Li₃Tl₂F₇ (lithium thallium fluoride) (R3m)
functional: DFT (r2SCAN)
net magnetic moment: 0.0 μB per atom

FeOF (iron oxyfluoride) (P2₁/c)
functional: hybrid DFT (HSE06)
volume: 12 Å³ per atom

clinoenstatite-type magnesium metagermanate
functional: hybrid DFT (HSE06)
calculated band gap: 4.6 eV
measured: MgGeO3 (Pbca): optical gap 5.68 eV (polycrystal, 295 K, diffuse reflectance)

Rb₂NaYF₆ (rubidium sodium yttrium fluoride) (Fm3̄m)
functional: DFT-PBE
formation energy: -3.3 eV per atom

Pd₆In₂Si (palladium indium silicide) (P6̄2m)
functional: DFT (r2SCAN)
shear modulus: 35 GPa
Young's modulus: 97 GPa

Li3Mn2AsTe2 (P4/nmm)
functional: r²SCAN+rVV10
largest atomic moment: 4.11 μB
magnetisation: 0.00 T
lead of parallel spins over the best other order: -369 meV per magnetic atom

NaZnAs (sodium zinc arsenide) (P4/nmm)
functional: hybrid DFT (HSE06)
formation energy: -0.5 eV per atom

RbAlTi₂O₆ (rubidium aluminum titanium oxide) (Immm)
functional: r²SCAN+rVV10
density: 3.80 g/cm³
energy above competing phases: 30 meV/atom
cohesive energy: 6.33 eV/atom

Y₃Ni₁₃B₂ (yttrium nickel boride) (P6/mmm)
functional: DFT (r2SCAN)
remark: the magnetic order is undecided
net magnetic moment: 0.0 μB per atom
measured: Y3Ni13B2 (phase not stated): saturation moment per atom 0.0139 μB (5 K, in 5 T, weak ferromagnetism)

CoNiGa₂Ge (cobalt nickel gallium germanide) (P3m1)
functional: DFT (r2SCAN)
shear modulus: 74 GPa
Young's modulus: 191 GPa

PdICl (Pc)
functional: hybrid DFT (HSE06)
calculated least direct gap: 1.72 eV

NbFeBe4 (Cmmm)
functional: DFT (r2SCAN)
net magnetic moment: 0.0 μB per atom

NaPrMn2Se4 (Imma)
functional: DFT (r2SCAN)
density: 5.21 g/cm³
energy above competing phases: 77 meV/atom

MnFeF₅ (manganese iron fluoride) (C2/m)
functional: r²SCAN+U
formation energy: -2.7 eV per atom

KIn(SO₄)₂ (R3̄)
functional: DFT (r2SCAN)
formation energy: -1.8 eV per atom

RbHgFeF6 (F-43m), transition: Néel
functional: r²SCAN+U fit to orders
Curie-Weiss temperature by the fit to orders: -102 K
magnon bandwidth by the fit to orders: 8 meV
magnon speed by the fit to orders: 5.1 km/s